DFT results

LaNi4Au (space group P-6m2) was studied in optB88-vdW, where its density of states within about 0.4 eV of the Fermi energy equals 1.067 states/eV per atom, its spin polarization P close to the Fermi level equals -15.45 % and its maximum local spin moment equals 0.159 μ_B.
TlKCl2(110) (space group Fm-3m) (5.3 Å film) was studied in r²SCAN, where its E_vac − E_VBM equals 5.95 eV.
Within HSE, the (001) surface of Zr2RhAu6 (space group C2/m) (6.2 Å film) is found to have a workfunction of 4.85 eV.
Ir3Ti3SiGe2 (space group P-62m) was studied in r²SCAN, where its D_calc equals 11.05 g/cm^3, its mean nearest-neighbor separation equals 2.538 Å, its unit-cell edge length a equals 6.407 Å, its cell length c equals 3.778 Å, its average distance from Ge to its 9 nearest neighbors equals 2.616 Å and its average distance from Si to its 9 nearest neighbors equals 2.538 Å.
The (110) surface of InAu2Sb (space group P4/mmm) (11.2 Å film) was studied in HSE (remark: doubtful: it includes the strain energy of another functional's geometry), where its surface energy γ equals 0.34 J m-2.
Within LDA, a sheet of Sn5S8Se2 (space group C2/m) (1 layer) is found to have an electron affinity (EA) of 5.49 eV.
Within SevenNet-0 (machine-learned potential), BiSO3F (space group P21/m) is found to have an enthalpy of formation of -1.55 eV per atom.
Within r²SCAN+rVV10, TiMoZrSe3Te3 (space group Cm) is found to have a D_calc of 6.235 g/cm^3, a mean nearest-neighbor separation of 2.642 Å, a unit-cell edge length a of 14.76 Å, a lattice parameter b of 3.634 Å, a cell length c of 9.027 Å and a lattice angle β of the conventional cell of 109.9 degrees.
Within GGA-PBEsol, V_Pd× (next to 2 Fe, 4 Pd and 6 Pt) in Pd5Pt5Fe2 (space group C2/m) (36-atom cell, from the pure elements) is found to have a ΔEf of 1.41 eV.
Bi_Ti in TiMnSc2O6 (space group R3) (1 in 4) was studied in HSEsol, where its computed maximum gap around the Fermi energy equals 1.946 eV, its computed energy of the lowest unoccupied state relative to the highest occupied state equals 1.427 eV, its net spin magnetization integrated over the cell equals 19 μ_B and its maximum local spin moment equals 4.273 μ_B.
NiAs-type ScTe(11-20) (18.2 Å film) was studied in r²SCAN-L, where its density of states within about 0.2 eV of the Fermi energy equals 0.796 states/eV per atom.
A (100) film of NiCo2Ta (about 9 Å thick, with Ir for the outermost Co) was studied in HSE (remark: doubtful), where its workfunction equals 4.71 eV.
Within r²SCAN, Sc_Au in Au (space group Fm-3m) (1 in 27) is found to have a unit-cell edge length a of 4.130 Å, a mean dopant–neighbour distance over the 12 closest atoms of 2.896 Å and a relative change in volume per atom of 0.491 %.
Ru3W(100) (space group I4/mmm) (5.7 Å film) was studied in HSE12, where its computed band gap equals 0.00 eV.
Pt2SnBi (space group Pmmn) was studied in GGA-PBEsol, where its density of states within about 0.2 eV of the Fermi energy equals 0.435 states/eV per atom.
scheelite-type HfGeO4(101) (13.2 Å film) was studied in LDA (remark: doubtful: it includes the strain energy of another functional's geometry), where its surface energy γ equals 1.98 J m-2.
Within HSE, Si_Al (site 1 of 4) in Al6As5Sb (space group Pmm2) (1 in 12) (remark: doubtful) is found to have a ΔE_sub of 2.11 eV.
Within WC, Cu_Ni in Cu3Au-type SnNi3 (1 in 24) is found to have a density of states within about 0.4 eV of the Fermi energy of 0.693 states/eV per atom.
As_S in YbCsS2 (space group P63/mmc) (1 in 16) was studied in TM (remark: doubtful: it includes the strain energy of another functional's geometry), where its ΔE_sub equals 3.71 eV.
V_Se× (site 1 of 4) in Ga3InSe4 (space group Pmm2) (32-atom cell, from the pure elements) was studied in r²SCAN+D3(BJ) (remark: doubtful: it includes the strain energy of another functional's geometry), where its ΔEf equals 3.52 eV.
Mn4GaGe (space group Cmcm) was studied in GGA-PBEsol (remark: doubtful: the cell and its end members may not have kept one structure), where its alloy formation enthalpy from the I4/mmm parent compounds Mn2Ge and Mn2Ga equals -4.007 meV atom⁻¹.
A15 Mo3Si was studied in HSE, where its computed band gap equals 0.00 eV. In experiments on it, the band gap is 0 eV (a metal, no gap).
Sn_Zn in stannite ZnCu2GeSe4 (space group I-42m) (1 in 4) was studied in MS0 (remark: doubtful: it includes the strain energy of another functional's geometry), where its ΔE_sub equals 1.77 eV.
PaCl4(001) (space group I41/amd) (7.5 Å film) was studied in GGA-PBEsol, where its maximum local spin moment equals 0.974 μ_B.
V_Ca× in Co2CaSiGe (space group I4mm) (25-atom cell) was studied in r²SCAN, where its mean outward relaxation of the nearest neighbours around the defect equals -0.006 Å and its maximum host-atom displacement Δr_max equals 0.060 Å.
Within r²SCAN, NbTiO4 (space group Pmma) is found to have an enthalpy of formation of -2.92 eV per atom.
Within MACE-MPA-0 (machine-learned potential), Nb4Sr5O15 (space group P-3m1) is found to have a V/N of 13.9 Å³ per atom. Experiment gives Nb4Sr5O15 (P-3c1) a volume of 13.30 Å³/atom (293 K, diffraction).
SnGeO4(100) (space group Pmmm) (7.6 Å film) was studied in SCAN, where its electron affinity (EA) equals 5.96 eV.
Within HSE, Ag_In in InTa3 (space group Pm-3n) (1 in 8) is found to have a density of states within about 0.4 eV of the Fermi energy of 0.914 states/eV per atom.
Within vdW-DF-cx, Cl substituting for O (next to 2 Nb) in K3Nb2BiO9 (space group P-3m1) (1 in 18) is found to have a computed maximum gap around the Fermi energy of 1.007 eV and a computed energy of the lowest unoccupied state relative to the highest occupied state of 0.000 eV.
Within r²SCAN+SOC, GaInZn2Sr(100) (space group I4mm) (6.6 Å film) (remark: doubtful: it includes the strain energy of another functional's geometry) is found to have a surface energy γ of 0.91 J m-2.
A neutral In-on-Sb antisite in Ti4InSbN2 (space group P-6m2) (32-atom cell) was studied in EV93, where its density of states within about 0.4 eV of the Fermi energy equals 0.624 states/eV per atom.